First-principles data

[mBEEF] AgAu8, (110)-oriented film, ~12 Å thick ({100} of the parent cubic lattice): work function = 5.19 eV
[GAM] BiPd6Mg4Sb (space group C2/m): density of states within about 0.4 eV of the Fermi level = 0.347 states/eV per atom, energy of mixing from Mg2Pd3Sb and Mg2Pd3Bi in the P-3m1 structure = -0.241 meV/atom
[rev-vdW-DF2] Pt2YbB (space group P6_222), neutral Yb vacancy, supercell size: 36 atoms, reference: pure elements (remark: doubtful: it includes the strain energy of another functional's geometry): defect formation energy = 4.67 eV
[GAM] Pt2S3 (space group C2/m), P substituting for S (site 3 of 3), 1 in 18 (remark: doubtful: it includes the strain energy of another functional's geometry): substitution energy = -0.10 eV
[HSE06] AlHf4C2Se (space group P-6m2), neutral antisite Se on the C sublattice, supercell size: 32 atoms, reference: pure elements (remark: doubtful: it includes the strain energy of another functional's geometry): defect formation energy = 2.26 eV
[PET-OMat-S (machine-learned potential)] AlTi2C (space group R3m), (11-20) slab, film 6.1 angstroms in thickness: surface energy = 2.22 J/m²
[r²SCAN0] Zn5CdS5Se (space group Cm), neutral antisite Se on the S sublattice (site 1 of 5), 36-site supercell: computed widest gap near the Fermi level = 3.489 eV, computed gap between filled and empty levels = 3.489 eV
[PET-OMAD-S (machine-learned potential)] ordered Zr0.75Ti0.25Rh (space group P4/mmm): elastic constant C44 = 42.12 GPa, Poisson's ratio (Hill average) = 0.402, longitudinal speed of sound in a polycrystal = 4.843 km/s, transverse speed of sound in a polycrystal = 1.965 km/s, elastic Debye temperature = 260.6 K
[PET-OMAD-S (machine-learned potential)] NbHf4C2N3 (space group I4mm): volume = 11.5 Å³ per atom
[MACE-MPA-0 (machine-learned potential)] Sn6Cu5Au (space group R-3), (11-20) slab, film 3.6 angstroms in thickness: surface energy = 0.51 J/m²
[HSE06] Rh6Mg2C (space group Fm-3m), substitutional P on the C site, 1 out of 4: density of states within about 0.4 eV of the Fermi level = 0.555 states/eV per atom
[HSE06+D3] YI3 (space group R-3), sheet, 1 layer: cleavage energy = 0.11 J/m²
[mBEEF] ReMo3Se8 (space group Imm2), substitutional P on the Se site (site 4 of 4), 1 out of 16 (remark: doubtful: it includes the strain energy of another functional's geometry): substitution energy = -0.16 eV
[r²SCAN] MnScLi2S4 (space group P2/m), substitutional Cd on the Sc site, 1 out of 4: lattice constant a = 6.251 Å, lattice constant b = 3.634 Å, lattice constant c = 6.375 Å, mean distance from the doped site to its 6 nearest neighbours = 2.653 Å, change in volume per atom = 0.318 %
[MVS] V2TaSi6 (space group C222): density of states within about 0.4 eV of the Fermi level = 0.354 states/eV per atom
[MACE-MPA-0 (machine-learned potential)] VZr5HfSb2 (space group Amm2): energy of formation = -0.42 eV per atom
[PBEsol] Zn3Pt, (100)-oriented film, t ≈ 8 Å, outermost Pt atoms replaced with Co: computed band gap = 0.00 eV
[PBEsol] AuYSrSe3, (010)-oriented film, thickness ≈ 8 Å, indices referred to the ordered cell, S substituted for the outermost Se: computed band gap = 1.97 eV
[HSE06] NiY2Ge6 (space group Amm2), (010) slab, film 4.0 angstroms in thickness: computed band gap = 0.00 eV
[HISS] Cd2Th (space group P6/mmm), (11-20) slab, film 7.5 angstroms in thickness (remark: doubtful): density of states within about 0.2 eV of the Fermi level = 0.891 states/eV per atom
[OFR2] PdIrGe2 (space group Pmn2_1), (100) slab, film 5.4 angstroms in thickness: density of states within about 0.2 eV of the Fermi level = 0.412 states/eV per atom
[PET-OMat-S (machine-learned potential)] Cs2HgSnTe4 (space group I-42m), (100) surface, 9.0 Å film: surface energy = 0.11 J/m²
[HSE06] ordered PbS0.75Se0.25 (space group Cmmm), neutral interstitial O, supercell size: 32 atoms, reference: pure elements (remark: doubtful: it includes the strain energy of another functional's geometry): defect formation energy = -0.17 eV
[r²SCAN+SOC] LaPt2Ge (space group Pnma), (100) surface, 11.4 Å film: work function = 4.64 eV
[LDA] Hg4CdSSe4 (space group Imm2), (010) slab, film 6.5 angstroms in thickness: electron affinity = 4.47 eV
[HSE06] SrS2 (space group C2/c): computed widest gap near the Fermi level = 2.509 eV, computed gap between filled and empty levels = 2.509 eV [experimental value: SrS2 (C2/c): band gap 2.47 eV (nanostructure, diffuse reflectance)]
[r²SCAN+SOC] ordered Hf0.5Zr1.5N (space group Amm2), (010) slab, film 7.6 angstroms in thickness: work function = 3.33 eV
[HSE06] Au4LaBa (space group P6/mmm), (11-20) slab, film 4.8 angstroms in thickness: work function = 3.84 eV
[HISS] MgLa2Au3Ga4 (space group P-4m2), neutral La vacancy, 30-atom cell: density of states within about 0.4 eV of the Fermi level = 0.404 states/eV per atom
[LDA] SnPbTe2 (space group R-3m), (11-20) slab, film 4.5 angstroms in thickness: electron affinity = 3.98 eV
[PBEsol+DMFT] YFe2BSi (space group I4mm), (100) surface, 7.4 Å film: largest lasting moment of a d shell in the paramagnet = 2.037 μB, largest instantaneous moment of a d shell = 2.431 μB
[TASK] MgCa2BaSi2O8 (space group P-3): mean electron mass = 2.11 electron masses